Calculated properties

* NaNCO (space group #160): DFT-PBEsol c11 35.76 GPa, c12 13.20 GPa, c13 20.58 GPa, c33 93.17 GPa, c44 0.19 GPa
* InAuPdCu (space group #156): SevenNet-0 (machine-learned potential) (remark: doubtful: the cell is unstable against strain in DFT) c11 96.46 GPa, c12 99.26 GPa, c13 101.1 GPa, c33 168.2 GPa, c44 41.85 GPa
* LaB6 (space group #221): PET-OMAD-S (machine-learned potential) c11 279.2 GPa, c12 158.8 GPa, c44 -193.0 GPa [observed: C11 = 453.3 GPa (single crystal, 300 K, sound velocity), C12 = 18.2 GPa (single crystal, 300 K, sound velocity), C44 = 90.1 GPa (single crystal, 300 K, sound velocity)]
* TiTaCu2 (space group #225): PET-MAD-S 1.6 (machine-learned potential) c11 121.3 GPa, c12 178.3 GPa, c44 46.65 GPa
* NiCu2Pt (space group F-43m): DFT-PBEsol (remark: doubtful: the cell is unstable against strain in DFT) c11 181.9 GPa, c12 217.9 GPa, c44 115.2 GPa
* PbTiO3 (space group P4mm), +0.75% biaxial strain in the (001) plane: DFT-PBEsol c11 250.9 GPa, c12 102.8 GPa, c13 74.25 GPa, c33 67.85 GPa, c44 50.64 GPa [observed: unstrained PbTiO3 (P4mm): C11 = 235 GPa (single crystal, Brillouin scattering), C12 = 101 GPa (Brillouin scattering), C13 = 99 GPa (single crystal, Brillouin scattering); unstrained PbTiO3 (tetragonal, P4mm): C33 = 66 GPa, C44 = 69 GPa]
* SbGa3P4 (space group #121): PET-OMat-S (machine-learned potential) (remark: doubtful: the cell is unstable against strain in DFT) c11 70.75 GPa, c12 53.52 GPa, c13 50.00 GPa, c33 81.96 GPa, c44 -33.76 GPa
* KSnP (space group #194): PET-OMAD-S (machine-learned potential) c11 45.73 GPa, c12 61.50 GPa, c13 6.75 GPa, c33 27.51 GPa, c44 9.82 GPa
* Zr3CN (space group #160): DFT-PBEsol (remark: doubtful: the cell is unstable against strain in DFT) c11 351.6 GPa, c12 80.95 GPa, c13 86.09 GPa, c33 317.2 GPa, c44 -33.31 GPa
* YBi2O4F (space group P4/mmm): PET-OMat-S (machine-learned potential) (remark: doubtful: the cell is unstable against strain in DFT) c11 170.7 GPa, c12 87.74 GPa, c13 29.50 GPa, c33 119.5 GPa, c44 -42.77 GPa
* Ti2PtAl (space group P4/mmm): DFT (r2SCAN) (remark: doubtful: the cell is unstable against strain in DFT) c11 124.3 GPa, c12 202.9 GPa, c13 129.8 GPa, c33 225.2 GPa, c44 62.73 GPa
* HfNb2C (space group #194): PET-OMat-S (machine-learned potential) c11 169.6 GPa, c12 200.9 GPa, c13 90.95 GPa, c33 270.7 GPa, c44 22.82 GPa
* CdPbSe2 (space group P-4m2): PET-MAD-S 1.6 (machine-learned potential) c11 46.70 GPa, c12 30.15 GPa, c13 37.99 GPa, c33 48.87 GPa, c44 -35.48 GPa
* ordered PdGe0.5Si0.5 (space group #123): PET-OMat-S (machine-learned potential) c11 174.0 GPa, c12 114.6 GPa, c13 82.70 GPa, c33 104.0 GPa, c44 -3.03 GPa
* TiMoN (space group R3m): MACE-MPA-0 (machine-learned potential) c11 320.0 GPa, c12 140.7 GPa, c13 151.0 GPa, c33 381.2 GPa, c44 -21.72 GPa
* RuCu2Al (space group #225): PET-OMAD-S (machine-learned potential) c11 170.8 GPa, c12 187.8 GPa, c44 115.4 GPa
* Cu2ZnO3 (space group P-3m1): SevenNet-l3i5 (machine-learned potential) c11 225.2 GPa, c12 167.1 GPa, c13 127.5 GPa, c33 255.4 GPa, c44 -17.58 GPa
* epsilon-TiH2 (space group #139): PET-OMAD-S (machine-learned potential) c11 182.8 GPa, c12 100.5 GPa, c13 134.5 GPa, c33 123.1 GPa, c44 26.50 GPa
* NbW3 (space group Pm-3m), on the lattice of NbIr3: DFT-PBEsol (remark: doubtful) c11 32.00 GPa
* PtMg (space group P213): DFT-PBEsol (remark: doubtful: the cell is unstable against strain in DFT) c11 183.2 GPa, c12 99.09 GPa, c44 -37.00 GPa
* ScN (space group P63mc), on the lattice of GaN: DFT-PBEsol c11 349.9 GPa, c12 316.3 GPa, c13 331.2 GPa, c33 253.9 GPa, c44 27.50 GPa
* face-centered cubic Zr: PET-OMAD-S (machine-learned potential) c11 77.03 GPa, c12 82.63 GPa, c44 31.80 GPa
* HfVGe2 (space group P4/mmm): SevenNet-0 (machine-learned potential) (remark: not the ground state) c11 149.3 GPa, c12 157.6 GPa, c13 12.89 GPa, c33 309.5 GPa, c44 -13.03 GPa
* Cu (space group Fm-3m): DFT (LDA) c11 247.6 GPa, c12 175.4 GPa, c44 110.3 GPa, Voigt-Reuss-Hill Poisson ratio ν_VRH 0.342, longitudinal wave velocity of the polycrystalline aggregate 5.489 km s⁻¹, transverse wave speed cT in a polycrystalline solid 2.691 km s⁻¹ [observed: C11 = 168.4 GPa (fcc), C12 = 122 GPa, C44 = 75.4 GPa (cubic, single crystal, 298 K), Poisson's ratio = 0.35 (298 K), longitudinal speed of sound = 5.01 km/s (298 K), transverse speed of sound = 2.27 km/s (298 K)]